| Crystal | Symmetry | measured | Functional | Cell volume per atom [A^3/atom] |
|---|---|---|---|---|
| C17H12BrClN2O | P-1 | - | r2SCAN+rVV10 | 10.7 |
| MgV4AlC2 (magnesium vanadium aluminum carbide) | P-6m2 | - | r2SCAN meta-GGA | 12.5 |
| BiMg2GaO6 (bismuth magnesium gallium oxide) | R3 | - | r2SCAN meta-GGA | 10.9 |
| B1 Cl4 Tl1 | P-42_1c | - | r2SCAN+rVV10 | 26.1 |
| C16H28Co2N2O22P4 | P-1 | - | r2SCAN+rVV10 | 9.1 |
| intermetallic Co5Zn | C2/m | - | r2SCAN meta-GGA | 11.2 |
| intermetallic TaWMoCr | F-43m | - | r2SCAN meta-GGA | 15.2 |
| Rb12PuO7 (rubidium plutonium oxide) | R-3 | - | r2SCAN+rVV10 | 39.5 |
| intermetallic Mn4CoRu | Cmmm | - | r2SCAN meta-GGA | 13.2 |
| BiCdSe2Br | Pnma | volume 27.14 Å³/atom (293 K, diffraction) | r2SCAN+rVV10 | 27.1 |
| sanguite (KCuCl3) | P21/c | volume 24.06 Å³/atom (diffraction) | r2SCAN+U | 24.1 |
| intermetallic FrEuBi | P4/nmm | - | r2SCAN+rVV10 | 48.2 |
| C12H10BrN3O2S | P-1 | - | r2SCAN+rVV10 | 10.9 |
| intermetallic MoPd2Ag | P4/mmm | - | r2SCAN meta-GGA | 15.5 |
| intermetallic Hf10Sn7 | P-31m | - | r2SCAN meta-GGA | 21.8 |
| antiperovskite Mg3BiN | - | - | r2SCAN meta-GGA | 17.0 |
| diyttrium trisulfate (Y2(SO4)3) | Pbcn | volume 15.91 Å³/atom (diffraction) | r2SCAN meta-GGA | 16.3 |
| O12 Po1 Y6 | R-3 | - | r2SCAN meta-GGA | 13.9 |
| C8H5CuN2O2 | P2_1/c | - | r2SCAN+rVV10 | 9.3 |
| TiTaGaC (titanium tantalum gallium carbide) | P-6m2 | - | r2SCAN meta-GGA | 13.8 |
| KYCuBr6 (potassium yttrium copper bromide) | C2 | - | r2SCAN+rVV10 | 32.5 |
| ZnMn3O10 (zinc manganese oxide) | P1 | - | r2SCAN+U+rVV10 | 12.7 |
| intermetallic Ti2TaRh | P4/mmm | - | r2SCAN meta-GGA | 16.0 |
| intermetallic Ti5ZnBi3 | P6_3/mcm | - | r2SCAN meta-GGA | 18.9 |
| KBa2NpO5 (potassium barium neptunium oxide) | Immm | - | r2SCAN+U | 19.6 |
| intermetallic Ba2SrIn3 | Cmmm | - | r2SCAN meta-GGA | 36.9 |
| intermetallic Ca2PdIn3 | Pmm2 | - | r2SCAN meta-GGA | 25.2 |
| L21 Zr2TiAl | - | - | r2SCAN meta-GGA | 20.1 |
| Zr2Ti5Co2Rh | P4/mbm | - | r2SCAN meta-GGA | 16.4 |
| Pd4Au4In | I4/mmm | - | r2SCAN meta-GGA | 16.5 |
| Ba2TbInSe5 (barium terbium indium selenide) | Cmc2_1 | - | r2SCAN+rVV10 | 29.7 |
| CsRb2VCl6 (cesium rubidium vanadium chloride) | P2_1/m | - | r2SCAN+U+rVV10 | 34.7 |